Simulation summary

r2SCAN+rVV10 predicts that Ca2ZnN2 (space group I4/mmm) has a volume of 15.8 Å³ per atom. Experimentally, it has a volume of 16.26 Å³/atom (diffraction).
r²SCAN gives LaIr2Zn2 (space group I4/mmm) a bulk modulus of 129 GPa.